First-principles data

DFT (PBEsol) predicts that a CuInSTe(112̄0) slab in R3m (slab thickness = 4.2 Å) has a computed minimum vertical band gap of 1.126 eV. As measured, bulk CuGaSe2 (I-42d) has a band gap of 1.7 eV (experimental value quoted from Samanta). HSE06+D3(BJ) predicts that a chalcopyrite copper gallium diselenide(110) slab in I4̄2d (slab thickness = 3.9 Å) has a computed minimum vertical band gap of 2.901 eV. HSE06@PBE predicts that the (100) surface of Si3C2Ge in C2 (9.9 Å film) has a computed minimum vertical band gap of 1.071 eV. DFT-LDA gives a Mg₂CdZn₃O₆(101̄0) slab in P31m (slab thickness = 14.9 Å) a computed minimum vertical band gap of 1.512 eV. rev-vdW-DF2 predicts that PbSnS₂ in P2₁/m (remark: doubtful: the cells may differ in a second way, such as a distortion that only some of them made, so their differences needn't come from the stated change) has a computed minimum vertical band gap of 0.813 eV. DFT (PBE) gives the (010) surface of ScInN2 in Pmmn (6.9 Å film) a computed minimum vertical band gap of 1.562 eV. Experimentally, bulk Lu2O3 (cubic, Ia-3) has a band gap of 5.8 eV. HSE06@PBE gives a hexagonal lutetia(0001) slab (slab thickness = 11.4 Å) a computed minimum vertical band gap of 5.682 eV. In the lab, bulk Ga2O3 (corundum, R-3c) shows a smallest direct gap of 5.32 eV. HSE06@PBE gives an α-gallium(III) oxide(0001) slab (slab thickness = 9.0 Å) a computed minimum vertical band gap of 4.635 eV. HSE06@PBE predicts that a NaSnP(112̄0) slab in P6₃mc (slab thickness = 7.7 Å) has a computed minimum vertical band gap of 1.651 eV. DFT (PBE) predicts that a Ga₂AlAs₃(112̄0) slab in P3m1 (slab thickness = 8.1 Å) has a computed minimum vertical band gap of 1.337 eV. DFT (PBEsol) gives Mg4CdO5 in Immm a computed minimum vertical band gap of 2.597 eV. DFT (PBE) gives Ga3P2As in I-4m2 a computed minimum vertical band gap of 1.410 eV. As measured, MgZnO2 (alloy, P63mc) has a band gap of 4.5 eV (film). HSE06@PBE predicts that MgZnO₂ in R3̄m has a computed minimum vertical band gap of 4.846 eV. GLLB-SC predicts that the (11-20) surface of Al2AsSb in P3m1 (6.3 Å film) has a computed minimum vertical band gap of 1.862 eV. Experiment gives bulk YTaO4 (C2/c) an optical gap of 5.0 eV (single crystal, absorption edge from Tauc plots of polarized transmittance). revTPSS predicts that a M-yttrium tantalate(010) slab in C2/c (slab thickness = 16.6 Å) has a computed minimum vertical band gap of 3.734 eV. HSE06@PBE gives a sheet of SnPtS₄ in P2/m (4-layer-thick film) a computed minimum vertical band gap of 1.963 eV. Experiment gives Al0.5In0.5N (alloy, wurtzite, P63mc) an optical gap of 2.56 eV (film, sputtered on sapphire, degenerate n-type 10^20-10^21 cm-3, Burstein-Moss shifted). DFT (PBEsol) gives the (11-20) surface of InAlN2 in P3m1 (8.3 Å film) a computed minimum vertical band gap of 0.872 eV. r2SCAN+D4 predicts that a (001) film of SrH2 (about 14 Å thick, with Br for the outermost H) has a computed minimum vertical band gap of 3.977 eV. PBE0 gives Cd₂Zn₂SeTe₃ in R3m a computed minimum vertical band gap of 1.907 eV. Experimentally, SiO2 (P42/mnm) has an optical gap of 8.75 eV (single crystal, 290 K, optical absorption threshold). PBE0@PBE predicts that α-cristobalite SiO2 in P41212 has a computed minimum vertical band gap of 8.295 eV. DFT (PBE) predicts that a barium disulfide(010) slab in C2/c (slab thickness = 4.8 Å) has a computed minimum vertical band gap of 1.959 eV. As measured, bulk Bi2Te3 (R-3m) has a smallest direct gap of 0.18 eV. HSEsol gives a sheet of Bi2Te3 in R-3m (1 layer) a computed minimum vertical band gap of 1.752 eV. HSE06@PBE gives a MgHg₂Te₃(100) slab in I4̄m2 (slab thickness = 6.9 Å) a computed minimum vertical band gap of 1.692 eV. Experimentally, V2O5 (Pmmn) has a smallest direct gap of 2.3 eV (powder, diffuse reflectance). DFT-LDA predicts that α-vanadium(V) oxide has a computed minimum vertical band gap of 1.885 eV.